Computed values

Q: What does r2SCAN give for Ba2RhPd [P-3m1]?
A: The magnetization M is 0.0 μ_B/atom.

Task: estimate the PBEsol result for Sc8C5F3 [P-4m2].
Answer: magnetization M 0.0 μ_B/atom

Task: estimate the r2SCAN+rVV10 result for SbP3N6 [P-43m].
Answer: magnetization M 0.0 μ_B/atom

Q: What does r2SCAN give for Ag5Ga6O12 [I-4] (remark: the magnetic order is undecided)?
A: The magnetization M is 0.0 μ_B/atom.

Task: estimate the r2SCAN result for Na4Hf3Ti9N16 [Pm].
Answer: magnetization M 0.0 μ_B/atom

Q: What does r2SCAN give for RbLi2Mn3SbAs2 [P4/nmm]?
A: The magnetization M is 0.0 μ_B/atom.

Task: estimate the r2SCAN result for TaMo5HTe8 [P-1].
Answer: magnetization M 0.0 μ_B/atom

Task: estimate the r2SCAN+rVV10 result for Cu(BF4)F2 [C2/m].
Answer: magnetization M 0.0 μ_B/atom

Task: estimate the r2SCAN result for Sc2HfN3 [Immm].
Answer: magnetization M 0.0 μ_B/atom

As measured, Co2NbAl (Fm-3m) has a saturation moment per atom of 0.3375 μB.
Task: estimate the r2SCAN result for L21 Co2NbAl.
Answer: magnetization M 0.5 μ_B/atom

Task: estimate the r2SCAN+U+rVV10 result for Fe6O7 [C2].
Answer: magnetization M 0.0 μ_B/atom

Task: estimate the r2SCAN result for Lu15BiO24 [R-3].
Answer: magnetization M 0.0 μ_B/atom

Q: What does r2SCAN give for Mg15PdGa32O64 [C2/m]?
A: The magnetization M is 0.0 μ_B/atom.

Q: What does r2SCAN give for BaZrTiTaN4 [R3m]?
A: The magnetization M is 0.0 μ_B/atom.

Q: What does r2SCAN give for NaCa2Nd5Al4O16 [Pmm2] (remark: 4f moments left out)?
A: The magnetization M is 0.0 μ_B/atom.

Q: What does r2SCAN+rVV10 give for KSn30TcSe32 [P1]?
A: The magnetization M is 0.0 μ_B/atom.